First-principles data

Ga2Al2GeO8 in C2/m, #12, +2.4% strain applied along the [001] axis | GGA-PBE (remark: doubtful) | hole effective mass (harmonic mean over directions) 3.572 mₑ
GeS in P6_3/mmc, #194 | rVV10 | cell volume per atom 21.4 Å³ per atom; vs experimental value: GeS (Pnma): volume = 20.48 Å³/atom (diffraction)